Computed values

Ta-Al compound Ta7Al (Cmmm), cell parameters taken from V7Al by DFT-HSE06 => density of states within about 0.2 eV of the Fermi level 0.512 states/eV per atom
strontium iron tantalum oxide Sr2FeTaO6 (Fm-3m) by DFT-r2SCAN (remark: not the ground state) => volume 12.6 Å³/atom [measured: Sr2FeTaO6 (P21/c): volume 12.57 Å³/atom (diffraction)]
Pd-Sn compound Pd7Sn (Fm-3m) by DFT-PBEsol => bulk modulus 192 GPa
Na5BrI4 (I4/mmm) by PET-MAD-S 1.6 (machine-learned potential) => lowest optical phonon at the zone centre (negative if imaginary) 30.39 cm⁻¹